{"compound": "Ge5C3", "space_group": "Cm", "system": "+1.5% biaxial strain in the (001) plane", "method": "GGA-PBEsol", "calculated band gap [eV]": 0.00}
{"compound": "rock-salt MgSe", "space_group": "Fm-3m, no. 225", "experimental value": "MgSe (zinc blende, F-43m): band gap 4.05 eV (300 K)", "method": "GW (G₀W₀@LDA)", "calculated band gap [eV]": 2.77}
{"compound": "monoclinic ordered Cd0.25Zn0.75Se", "space_group": "Pm, no. 6", "experimental value": "Cd0.25Zn0.75Se (alloy, F-43m): band gap 2.46 eV (film, 15 K, photoluminescence)", "method": "PBE0@PBE", "calculated band gap [eV]": 2.79}
{"compound": "orthorhombic SnS", "space_group": "Pnma, no. 62", "experimental value": "band gap 1.05 eV (alpha-SnS, orthorhombic Pnma)", "method": "GGA-PBE", "calculated band gap [eV]": 0.65}
{"compound": "WS2", "space_group": "P63/mmc", "system": "+2% biaxial strain in the (0001) plane, other dimensions held", "experimental value": "unstrained WS2 (P63/mmc): band gap 1.4 eV (indirect, bulk)", "method": "vdW-DF-cx", "calculated band gap [eV]": 0.86}
{"compound": "tetragonal In3SbP2", "space_group": "I-4m2, no. 119", "system": "-1.5% (110) biaxial strain", "method": "r²SCAN", "calculated band gap [eV]": 0.34}
{"compound": "BiSbSe3", "system": "sheet, +2.4% biaxial strain in its plane", "method": "HSE03", "calculated band gap [eV]": 0.80}
{"compound": "tetragonal Sn2ZrTiO6", "space_group": "P4/mmm, no. 123", "system": "with the lattice vectors of Pb2ZrTiO6", "method": "WC", "calculated band gap [eV]": 1.16}
{"compound": "Al3InP4", "space_group": "P-43m", "method": "GW (G₀W₀@PBE)", "calculated band gap [eV]": 2.30}
{"compound": "tetragonal ScGaP2O8", "space_group": "P-4, no. 81", "system": "+2% (001) biaxial strain", "method": "HSEsol", "calculated band gap [eV]": 6.78}
{"compound": "SnSi5C4Ge2", "space_group": "R3", "method": "HSE06@PBE", "calculated band gap [eV]": 1.22}
{"compound": "SnSe", "system": "free-standing 2D crystal, isotropic in-plane strain of +4.8%", "method": "GGA-PBE", "calculated band gap [eV]": 1.30}